First-principles data

Formula; Space group; Case; Theory; Remark; Result; expt.
intermetallic ScZr2Zn6; P6/mmm, no. 191; (10-10)-oriented surface, 19.2 Å thick layer; r²SCAN+rVV10; -; work function 4.5 eV; -
intermetallic TaRhNi4; F-43m, no. 216; neutral vacancy on the Ni sublattice (VNi), 24 atoms per supercell, pure elements as reference; BLYP; doubtful: it includes the strain energy of another functional's geometry; energy of formation 0.4 eV; -
Sn5Ge7 (tin germanide); P3, no. 143; -; optB88-vdW; -; average DOS within approximately ±0.4 eV of the Fermi level 0.127 states/eV per atom; -
Ti2Nb3CN4; P-6m2, no. 187; neutral antisite N on the C sublattice (NC), 40 atoms per supercell, pure elements as reference; SG4; doubtful: it includes the strain energy of another functional's geometry; energy of formation -2.5 eV; -
LuPdAl; P31m; Au substituting for Pd (6-fold site), 1 in 9; HSE06; -; substitution energy 0.7 eV; -
Ta2S3 (tantalum sulfide); P21/m, no. 11; -; PBEsol; -; ΔHf -1.1 eV/atom; -
LaBi3In4O12 (lanthanum bismuth indium oxide); Pm, no. 6; -; PBEsol; -; mixing energy relative to LaInO3 and BiInO3 in the Pnma structure 1.579 meV/atom; -
KNaPH; P3m1, no. 156; (11-20)-oriented surface, 12.4 Å thick layer; r²SCAN+D3(BJ)-ATM; -; ionization energy 2.9 eV; -
Rb2ZrCl4Br2; C2/m, no. 12; (010)-oriented surface, 7.2 Å thick layer; LDA; -; conduction band minimum below the vacuum level 3.9 eV; -
beta-As2Te3; -; two-dimensional (2D) nanosheet, 1 monolayer; HSE06+D3; -; conduction-band effective mass 0.08 m₀; -
Ag2SbF8; C2/m, no. 12; (010)-oriented surface, 7.7 Å thick layer; BEEF-vdW; doubtful: it includes the strain energy of another functional's geometry; specific surface energy 0.2 J m⁻²; -
TaNb2Mo5; I4/mmm; -; PBEsol; without LO-TO splitting; maximum zone-center phonon frequency (no LO-TO splitting) 261 cm-1; -
intermetallic Ta2VFe; Fm-3m, no. 225; -; HSE06; -; "average DOS within approximately ±0.2 eV of the Fermi level 0.872 states/eV per atom; average band velocity magnitude at EF 3.266 10⁵ m/s"; -
intermetallic Mn2Zn5; -; (001) thin film, thickness ≈ 10 Å, indexed as {11-23} in the underlying hexagonal cell, Ni substituted for the outermost Mn; r²SCAN; -; "average DOS within approximately ±0.2 eV of the Fermi level 0.418 states/eV per atom; spin polarization P close to the Fermi level -23.88 %; largest local spin magnetic moment μ_spin 3.838 Bohr magnetons"; -
Al2BP3; Imm2, no. 44; (100)-oriented surface, 9.0 Å thick layer; HSE06; -; ionization energy 6.0 eV; -
ordered AgCl0.5I0.25Br0.25; I-4, no. 82; -; r²SCAN; -; conduction-band effective mass 0.26 m₀; -
ordered Ba3Al0.5Ga1.5GeSi; P1, no. 1; -; r²SCAN; -; ΔHf -0.6 eV/atom; -
TiNb3C2N2; I4/mmm, no. 139; (100)-oriented surface, 10.9 Å thick layer; r²SCAN; -; "mean NN distance 2.134 angstrom; geometric slab thickness excluding atomic radii 9.096 angstrom; smallest interatomic separation 2.053 angstrom"; -
intermetallic RhCoZnGa; F-43m, no. 216; In-for-Ga substitution (InGa), 1-in-8 replacement; HSE06; -; average DOS within approximately ±0.4 eV of the Fermi level 0.301 states/eV per atom; -
C40 TaSi2; -; (11-20)-oriented surface, 3.2 Å thick layer; LDA; doubtful; average DOS within approximately ±0.2 eV of the Fermi level 0.601 states/eV per atom; -
BaIn4Bi2; P42/mnm; (001) surface, 8.0 Å film; PBEsol; -; specific surface energy 0.3 J m⁻²; -
Y2Ru3Co; R-3m; Hf substituting for Y, 25% Hf; WC; -; "average DOS within approximately ±0.4 eV of the Fermi level 1.134 states/eV per atom; spin polarization P close to the Fermi level -16.58 %; net spin magnetisation per cell 1.222 Bohr magnetons; largest local spin magnetic moment μ_spin 0.820 Bohr magnetons"; -
Co4AlSi3Ge4; I-42m; -; vdW-DF3-opt2; -; atomic volume 14 Å3/atom; -
CdHgSeTe; P3m1; Sb substituting for Se (site 1 of 3), 1 in 9; MS-B86bl; doubtful: it includes the strain energy of another functional's geometry; substitution energy 1.1 eV; -
Fe2BiSbO8; Immm; -; HSE06; not the ground state; net magnetization 0.8 μ_B/atom; -
TiMo7N8; P-6m2; Sb substituting for Mo (site 3 of 4), 14.3% Sb; r²SCAN; -; average DOS within approximately ±0.4 eV of the Fermi level 0.338 states/eV per atom; -
Pt2NiZn; I4/mmm; (100) surface, 3.9 Å film; PBEsol; -; specific surface energy 2.1 J m⁻²; -
KFeMo2O8 (potassium iron molybdenum oxide); P-3m1, no. 164; (10-10)-oriented surface, 4.9 Å thick layer; PBEsol; doubtful; specific surface energy 1.8 J m⁻²; -
Sc4TiO4Se4; C2/m, no. 12; (100)-oriented surface, 6.6 Å thick layer; r²SCAN; -; specific surface energy 0.9 J m⁻²; -
ceria (CeO2); Fm-3m, no. 225; (111)-oriented surface, 12.5 Å thick layer; HSEsol; -; calculated min. direct gap 3.645 eV; bulk CeO2 (cubic fluorite, Fm-3m): smallest direct gap = 3.27 eV (powder, UV-vis absorption)
intermetallic V2PdCu; P4/mmm, no. 123; neutral vacancy on the vanadium sublattice (v_{V}), 32 atoms per supercell, pure elements as reference; r²SCAN; -; energy of formation 1.7 eV; -
Si3CSn2; Cm, no. 8; neutral vacancy on the Si sublattice (VSi) (site 3 of 3), 36 atoms per supercell, pure elements as reference; HSE06; doubtful: it includes the strain energy of another functional's geometry; energy of formation 3.4 eV; -